Calculated properties

PBE run on GeSi3C4 (space group P3m1, trigonal) finished: theoretical density = 3.899 g/cm³, mean NN distance = 1.904 Å, length of lattice vector a = 3.134 Å, c-axis lattice parameter = 10.26 Å, mean bond length between the Ge site and its 4 nearest neighbours = 1.960 Å
PBE run on NbW intermetallic (space group Cmmm, orthorhombic) finished: theoretical density = 13.57 g/cm³, mean NN distance = 2.791 Å, length of lattice vector a = 3.229 Å, lattice parameter b = 4.554 Å, c-axis lattice parameter = 4.605 Å, shortest interatomic distance involving W = 2.791 Å
PBE run on chalcopyrite AgInS2 (space group I-42d, tetragonal) finished: theoretical density = 4.715 g/cm³, mean NN distance = 2.526 Å, length of lattice vector a = 5.927 Å, c-axis lattice parameter = 11.50 Å, mean bond length between the S site and its 4 nearest neighbours = 2.542 Å; vs lab value: density 5 g/cm³ (chalcopyrite, X-ray), a = 5.828, c = 11.19 Å (chalcopyrite, L.T., 298 K)
PBEsol run on Ce3InO (cerium indium oxide) (space group Pm-3m, cubic) finished: theoretical density = 8.217 g/cm³, mean NN distance = 2.605 Å, length of lattice vector a = 4.811 Å, mean bond length between the Ce site and its 2 nearest neighbours = 2.406 Å; vs lab value: a = 4.997 Å (X-ray powder diffraction)
r²SCAN run on Cu3Si4O12 (space group Im-3, cubic) finished: theoretical density = 5.149 g/cm³, mean NN distance = 1.805 Å, length of lattice vector a = 6.835 Å, mean bond length between the Si site and its 6 nearest neighbours = 1.792 Å
PBEsol run on AlTaO4 (aluminum tantalum oxide) (space group C2/c, monoclinic) finished: theoretical density = 7.992 g/cm³, mean NN distance = 1.847 Å, length of lattice vector a = 6.355 Å, lattice parameter b = 10.01 Å, c-axis lattice parameter = 4.712 Å, lattice parameter β (conventional cell) = 131.1 deg; vs lab value: AlTaO4 (alumotantite, Pbcn): density 7.47 g/cm³
PBE+D3(BJ) run on Zr4SSe6Te (space group P3m1, trigonal) finished: theoretical density = 5.642 g/cm³, mean NN distance = 2.679 Å, length of lattice vector a = 3.732 Å, c-axis lattice parameter = 24.36 Å, mean bond length between the Zr site and its 6 nearest neighbours = 2.696 Å
PBE run on ZrTi2VO8 (zirconium titanium vanadium oxide) (space group Cmm2, orthorhombic) finished: theoretical density = 4.545 g/cm³, mean NN distance = 1.926 Å, length of lattice vector a = 6.553 Å, lattice parameter b = 6.668 Å, c-axis lattice parameter = 6.119 Å, mean bond length between the Zr site and its 6 nearest neighbours = 2.097 Å